First-principles data

With AM05, we obtain for MgLa2InN in P4/mmm an E_form of -0.81 eV/atom.

With hybrid DFT (HSE06), we obtain for ordered CdS0.6Se0.2Te0.2 in Imm2 a calculated energy band gap of 1.37 eV.

With r2SCAN+rVV10, we obtain for Mo2Sn2PtS10 in P-3m1 an average DOS within approximately ±0.4 eV of the Fermi level of 0.252 states/eV per atom, a near-EF spin polarization of -5.88 % and a largest local spin magnetic moment μ_spin of 0.122 μB.

With vdW-DF-cx, we obtain for Rb4RuO4 in C2/m (shear strain of +3.38% between the [100] and [010] directions) a net magnetization of 0.22 μ_B/atom.

Calculations on Mn4CP in I422 with DFT-PBEsol yield a frequency of the lowest Γ-point optical mode (negative values denote imaginary frequencies) of 106.1 cm-1.

Calculations on chromium disilicide in I4/mmm with optB88-vdW yield a frequency of the lowest Γ-point optical mode (negative values denote imaginary frequencies) of 290.2 cm-1.

With PET-MAD-S 1.6 (machine-learned potential), we obtain for hcp Ru in P63/mmc a volume of 13.5 Å³ per atom. When Ru (P63/mmc) is measured, the volume is 13.57 Å³/atom (diffraction).

With rev-vdW-DF2, we obtain for ZnGa2STe2Se in P1 (-0.8% biaxial strain in the (100) plane) a strain energy of 0.773 meV per atom and an average in-plane stress (tensile positive) of -0.572 GPa.